Calculated properties

[isotropic Eliashberg theory in r²SCAN] Ac3ThBi4 [Pm-3m]: r2SCAN superconducting transition temperature from isotropic Eliashberg theory = 0.0 K
[r²SCAN+rVV10] 1T'''-moly disulfide (10-10): E_surf = 0.73 J m⁻²
[r²SCAN with the gap of HSE06, with independent particles] Ba2OsH6 [Fm-3m]: k_film(248 nm) = 0.33, thin-film refractive index (n) at λ = 248 nm = 2.64
[HSE06+D3] Hg3SnTe2F6 [P-3m1]: theoretical smallest valence-to-conduction band separation at the same k-point = 3.69 eV, crystal density = 7.03 g/cc, E_compound − E_competing phases = 45 meV per atom
[HSE06 hybrid DFT] Se2S [P21/c]: theoretical band gap = 2.27 eV
[r²SCAN+rVV10] NaBi2 [Cmmm]: formation energy = -0.20 eV atom⁻¹
[HSE06 hybrid DFT] ZnInPS [R3m]: theoretical band gap = 1.70 eV
[r2SCAN meta-GGA] Sn5TeS4 [Cmc21]: bulk modulus = 21 GPa
[r²SCAN+rVV10] Si2ON2 (disilicon dinitride oxide) [Cmc21]: formation energy = -1.87 eV atom⁻¹ [expt.: formation enthalpy -888 kJ/mol (powder, 298.15 K, Knudsen-cell mass spectrometry)]
[r²SCANh, of the electrons alone, at long wavelengths] Zn3Ti4Mo3O20 [P2/c]: index of refraction = 2.343, Δn = 0.203
[HSE06 hybrid DFT] RuIr2 [Pnma]: formation energy = 0.01 eV atom⁻¹
[r2SCAN meta-GGA] Ca2Y2TeSe3 [I4/mmm]: absolute reflectance anisotropy between polarizations at 633 nm = 3 points, mean interband contribution to Im ε between 800 and 2500 nm = 0.6, spectrally averaged (700–1350 nm) volume-normalised absorption of a small nanosphere in water = 33.0 μm² per μm³, spectrally averaged (400–700 nm) volume-normalised absorption of a small nanosphere in water = 8.8 μm² per μm³
[r2SCAN meta-GGA] ZrGeSi [Cmcm]: crystal density = 6.07 g/cc, E_compound − E_competing phases = 6 meV per atom, energy of cohesion = 5.39 eV atom⁻¹, DOS at EF = 0.20 per eV per atom
[r²SCAN+DMFT at 600 K with no U on the anions] Ca2Ti3N5 [R-3m], double counting: following, bands: r2scan, kelvin: 600, wavelength: 5000: band gap in the paramagnetic state (DMFT optics) = 0.0 eV, DMFT reflectance at 5000 nm = 81 %, α_DMFT(λ = 5000 nm) = 24.7 per μm, optical spectral weight ratio SW_DMFT/SW_band (0.5 eV cutoff) = 94 %, flat-surface solar absorptivity calculated by DMFT = 67 %, light transmittance τv (metal film, thickness 10 nm, DMFT) = 57 %
[r²SCAN+U] FeIrO2 [R-3m]: volume per atom = 11.1 A^3/atom
[Boltzmann equation in PET-MAD, on a structure that the potential relaxed and DFT didn't] CdSnAs2 (cadmium tin diarsenide) [I-42d], temperature: 300, grain: 50: direction-averaged lattice thermal conductivity at room temperature from the phonon BTE with a machine-learning interatomic potential = 10.30 W m-1 K-1, κph at room temperature along the most thermally conductive direction, from the BTE using a machine learning potential (MLP) = 10.49 W m-1 K-1, smallest eigenvalue of κ_lat (ML potential, phonon BTE, T = 300 K) = 10.20 W m-1 K-1, κph anisotropy ratio (max/min, 300 K, MLFF + BTE) = 1.03, mean phonon thermal conductivity κph at room temperature for isotopically pure material (Boltzmann transport, machine-learned force field) = 10.46 W m-1 K-1, average phonon linewidth-to-frequency ratio at room temperature from the Boltzmann transport equation with a machine-learned interatomic potential = 1.46 % [expt.: thermal conductivity 4 W/(m K) (chalcopyrite, 300 K)]
[r2SCAN meta-GGA] Cu3Ge18O32 [Cm]: ρ0λ = 87.9 10⁻¹⁶ Ω m², resistivity times electron mean free path along the axis where the product is smallest = 56.1 10⁻¹⁶ Ω m², transport spin polarization (negative if minority spins dominate) = 0.00 %
[r2SCAN meta-GGA] SrSnTe2 (001) [C2/m]: E_surf = 0.28 J m⁻²
[HSE06 hybrid DFT] Mg8Se2S13 [R3]: magnetic moment per atom = 0.00 μB per atom
[r²SCAN+rVV10] LiAlSiS4 [P-42c]: magnetic moment per atom = 0.00 μB per atom
[r²SCAN+rVV10] GaAl4P5 [P63mc], spin-paired calculation: theoretical smallest valence-to-conduction band separation at the same k-point = 2.39 eV
[r²SCAN+rVV10] HgCdGa [I4mm]: formation energy = 0.11 eV atom⁻¹
[optB86b-vdW] Nb3WTe7Se [R3m]: volume per atom = 25.5 A^3/atom
[r²SCAN+U] BiFeO3 [P4mm]: theoretical band gap = 2.10 eV
[HSE06 hybrid DFT] CsTaO3 (cesium metatantalate) [C2/m]: magnetic moment per atom = 0.00 μB per atom
[r²SCAN with the gap of HSE06, with independent particles] GeSeS [I212121]: k_film(193 nm) = 1.98, thin-film refractive index (n) at λ = 193 nm = 2.19
[Meep, on r²SCAN with the gap of HSE06] Ga2Al3SeI9 [R-3]: wire-grid polarisation extinction ratio for 193 nm light = 39.6 dB, transmittance of the wire-grid polariser at a wavelength of 193 nm = 27 %
[r²SCAN+D4] Bi2Ge4Se7 [R-3m]: crystal density = 6.10 g/cc, E_compound − E_competing phases = 41 meV per atom
[r²SCAN+U] RbAlV3O8 [Cm]: bulk modulus = 165 GPa
[AMSET without the carriers' screening of phonons (r²SCAN's bands fitted to HSE06's, with spin-orbit coupling)] GeSbTe3 [Pc]: Fröhlich scattering fraction for holes in the impurity-free crystal at 600 K = 85 %, AMSET peak σS² along the most favorable axis divided by σS² along the least favorable axis at equal p-type doping and 600 K = 2.8, maximum p-type power factor along the best axis at 600 K from AMSET = 2.3 μW/(cm K²), AMSET electrical conductivity at 600 K for a hole concentration of 10¹⁹ cm⁻³ = 2 S/cm, μh (p = 10¹⁹ cm⁻³, 600 K, AMSET) = 1 cm²/(V s)
[r²SCAN+U] Na3SrFe2(PO4)3 [R-3c]: volume per atom = 12.4 A^3/atom
[r2SCAN meta-GGA] K2CdSnTe4 [I-4]: magnetic moment per atom = 0.00 μB per atom